Rh$_{2}$CoCu$_{3}$O$_{6}$ (C2/m), temperature: 300
functional: Boltzmann equation in r2SCAN+U
average lattice thermal conductivity at room temperature (r2SCAN+U): 46.2 W/mK
lattice thermal conductivity along the least conductive direction at room temperature (BTE, r2SCAN+U): 40.25 W/mK
r2SCAN+U Boltzmann-transport phonon thermal conductivity anisotropy factor (highest/lowest direction) at room temperature: 1.37
average phonon linewidth-to-frequency ratio at room temperature from the Boltzmann transport equation with r2SCAN+U: 0.71 %
relative contribution of phonon coherences to the lattice thermal conductivity at room temperature (BTE, r2SCAN+U): 0.47 %

PtSi$_{2}$P$_{2}$ (C2/c)
functional: r2SCAN
net magnetic moment μ: 0.00 μB per atom

Al$_{5}$Cu$_{3}$Sc$_{2}$ (Cmc2$_{1}$)
functional: PBEsol
calculated density: 4.42 g/cm³
energy relative to competing phases: 17 meV/atom
total density of states (TDOS) at E$_{F}$: 0.40 per eV per atom

Y$_{4}$C$_{7}$ (P2$_{1}$/c)
functional: r2SCAN
average volume per atom: 14.5 Å^3/atom

RhPtNaO$_{4}$ (Imma)
functional: r2SCAN
theoretical E$_{g}$: 1.46 eV

GaIn$_{2}$Ni$_{3}$ (P-6m2)
functional: PBEsol
elastic shear modulus: 60 GPa
Young's modulus: 156 GPa

Pd$_{2}$Li$_{4}$GeTe (P-4m2)
functional: r2SCAN+rVV10
calculated density: 6.09 g/cm³
energy relative to competing phases: 130 meV/atom
cohesive energy: 3.40 eV per atom
total density of states (TDOS) at E$_{F}$: 0.24 per eV per atom

Al$_{2}$MgGeN$_{4}$ (Pmn2$_{1}$)
functional: r2SCAN
elastic shear modulus: 111 GPa
Young's modulus: 278 GPa

dibismuth triselenide (R-3m)
functional: r2SCAN
r2SCAN electron-phonon coupling constant λ at a doping of 0.1 holes per atom: 0.52
ω$_{log}$ (r2SCAN, 0.1 holes/atom): 9.0 meV
superconducting critical temperature T$_{c}$ at a hole doping of 0.1 per atom (anisotropic theory, r2SCAN): 1.4 K
r2SCAN T$_{c}$ for p-type doping of 0.1 holes per atom: 1.3 K

AlHgAsTe (Pmm2)
functional: r2SCANh
average volume per atom: 28.5 Å^3/atom

Ti4ON3 (Pm-3m)
functional: phonons alone in r2SCAN, at 300 K
electron λ$_{mfp}$ (300 K, r2SCAN, any SOC correction applied): 2.3 nm
phonon-limited electrical resistivity at room temperature (r2SCAN, including any spin-orbit correction): 27.25 μΩ·cm

Ti3SnO8 (P-4m2), temperature: 300
functional: r2SCAN+U
κ$_{L}$ along c at room temperature (r2SCAN+U, phonon BTE): 5.10 W/mK

Fe$_{2}$Ge (P-62m)
functional: r2SCAN
max. atomic moment: 2.65 μB
magnetic polarization J: 1.38 T
spin polarization ratio at the Fermi energy (absolute value): 54 %
energy change from FM to the most stable non-FM ordering: 12 meV per magnetic atom

Ga$_{5}$Mg$_{2}$Ba$_{2}$LiN$_{8}$ (Pm)
functional: r2SCAN
calculated density: 5.57 g/cm³
cohesive energy: 4.12 eV per atom

VCdO$_{3}$ (Cmcm), temperature: 300
functional: r2SCAN+U
Γ$_{4ph}$/Γ$_{total}$ of heat-carrying phonons at room temperature (r2SCAN+U, BTE): 26.5 %
Λ$_{50}$ (r2SCAN+U phonon BTE, 300 K): 16.4 nm

Sc$_{3}$C$_{4}$ (P4/mnc)
functional: r2SCAN
average volume per atom: 12.5 Å^3/atom

Mg$_{2}$Li$_{3}$Si$_{5}$ (P4/mmm), (110) facet
functional: r2SCAN
work function Φ: 3.48 eV

ZnMgO$_{2}$ (P3m1)
functional: PBEsol
average volume per atom: 11.8 Å^3/atom

Hf$_{2}$N$_{2}$Te (P6$_{3}$/mmc), spin polarization neglected
functional: r2SCAN
calculated density: 10.43 g/cm³
cohesive energy: 6.55 eV per atom
total density of states (TDOS) at E$_{F}$: 0.071 per eV per atom

zirconium tritelluride (P2$_{1}$/m)
functional: r2SCAN+rVV10
ħω_p,a: 5.23 eV
plasma energy along the b direction: 2.31 eV
intraband plasma frequency for c-axis polarisation: 1.03 eV
maximum plasma frequency over all directions: 5.23 eV

AuAgAs$_{2}$Te$_{2}$ (C2)
functional: HSE06
theoretical smallest direct gap: 0.93 eV

PtGeS (Pca2$_{1}$), (010) facet
functional: r2SCAN
ionization energy: 5.85 eV

AlMoB$_{2}$O$_{6}$ (R-3), temperature: 300, mass of: Al, mass: 96.0
functional: Boltzmann equation in r2SCAN, with Al's mass set to 96
average frequency-normalised phonon broadening at room temperature from Boltzmann transport in r2SCAN with a modified mass for one element: 0.76 %
wave-like tunneling fraction of the lattice thermal conductivity at room temperature from the Boltzmann transport equation in r2SCAN with the mass of one element altered: 1.01 %
Γ$_{4ph}$/Γ$_{total}$ of heat-carrying phonons at room temperature (r2SCAN, BTE, mass of one element changed): 2.0 %
phonon MFP at 50% κ$_{L}$ accumulation at room temperature from the r2SCAN BTE with the atomic mass of one element modified: 90.0 nm

In4O5(NO3)2 (C2/c)
functional: r2SCAN+rVV10
average volume per atom: 13.6 Å^3/atom

Ta5NiGa3 (P63/mcm)
functional: r2SCAN
B$_{0}$: 198 GPa

palladium diphosphide (Cmce)
functional: rev-vdW-DF2
average volume per atom: 16.5 Å^3/atom

NaCu5V2S8 (P-42m)
functional: r2SCAN
average volume per atom: 21.1 Å^3/atom

calcite lutetium orthoborate
functional: PBEsol, at 300 K with vibrations
atomic volume at room temperature with phonon contributions (PBEsol): 11.27 Å^3/atom
lab value: volume 11.31 Å³/atom (diffraction)

Tl$_{2}$Te$_{2}$O$_{7}$ (P1)
functional: HSE06
theoretical smallest direct gap: 1.70 eV

half-Heusler CoNbSb
functional: r2SCAN
signed spin polarisation of the current (majority +, minority −): 96 %
minimum plasma frequency over all directions: 3.02 eV
maximum plasma frequency over all directions: 3.02 eV
ρλ product: 14.2 10⁻¹⁶ Ω m²
(ρλ)_min (best transport axis): 14.2 10⁻¹⁶ Ω m²
worst-axis ρλ product: 14.2 10⁻¹⁶ Ω m²

MgTiN2 (R-3m)
functional: r2SCAN
calculated density: 4.26 g/cm³
energy relative to competing phases: -119 meV/atom
cohesive energy: 5.56 eV per atom

AlIr$_{4}$Sc$_{3}$ (P4/mmm)
functional: PBEsol
net magnetic moment μ: 0.00 μB per atom